Calculated properties

At the HISS+SOC level, ordered Hf0.5Zr0.5S2 in P-3m1, #164 shows a calculated band-gap energy of 2.00 eV. According to HSE06 hybrid DFT, Ti2S3 in R-3, #148 (+3% uniaxial strain along [11-20], other dimensions held) has a calculated band-gap energy of 0.00 eV. At the HSE06 hybrid DFT level, ordered VPdGe0.5Si0.5 in Pmc21, #26 shows a calculated band-gap energy of 0.00 eV. According to r2SCAN meta-GGA, InSnTe2 in P4/mmm, #123 has a N(E) within ~0.2 eV of EF of 0.393 states/eV per atom and a Fermi velocity averaged over the Fermi surface of 6.271 10⁵ m/s. According to r2SCAN meta-GGA, In2Te in Cm, #8 has a calculated band-gap energy of 0.00 eV. According to TPSS, B2 TiRu in Pm-3m, #221 (-1.5% uniaxial strain along [111], other dimensions held) has a N(E) within ~0.2 eV of EF of 0.262 states/eV per atom, a Fermi velocity averaged over the Fermi surface of 6.961 10⁵ m/s, an E_strain of 4.473 meV/atom and a uniaxial tensile stress (negative in compression) of -5.736 GPa. According to DFT (PBEsol), BiFeO3 in R3c, #161 (remark: not the ground state) has a lattice constant a of 5.460 angstrom, a unit-cell parameter c of 13.38 angstrom, a mass density of 9.021 g cm⁻³ and a mean NN distance of 2.030 angstrom. In experiments on BiFeO3 (R3c), a = 5.579, c = 13.869 Å (298 K, diffraction) and the density is 8.4 g/cm³. At the SevenNet-l3i5 (machine-learned potential) level, V6CuCo in Pm-3, #200 shows a GH of 58.31 GPa, a Young's modulus (Voigt–Reuss–Hill average) of 158.9 GPa, an elastic stiffness coefficient c11 of 267.2 GPa, an elastic stiffness coefficient c12 of 156.3 GPa, an elastic stiffness coefficient c44 of 60.33 GPa and a VRH Poisson's ratio of 0.363. According to DFT (PBEsol), Al3BNP3 in Cm, #8 (+1% biaxial strain in the (010) plane) has an optical reflectivity at a wavelength of 589 nm of 32.66 %, an optical constant n at 589 nm of 3.638, an imaginary part of the refractive index at 589 nm of 0.312, an optical constant n at 193 nm of 1.703 and an imaginary part of the refractive index at 193 nm of 2.707. According to PET-MAD-S 1.6 (machine-learned potential), Ta3W2Mo3 in Imm2, #44 (+1% biaxial strain in the (010) plane) has an average volume per atom of 16.8 A^3/atom. According to DD-r2SCANH, MgZnS2 in P-4m2 (+0.75% biaxial strain in the (001) plane) has a calculated smallest direct gap of 4.490 eV. At the DFT-LDA level, C5Cl3BrOS in P21/c, #14 (remark: doubtful) shows a hole effective mass (harmonic mean over directions) of 5.573 m_0.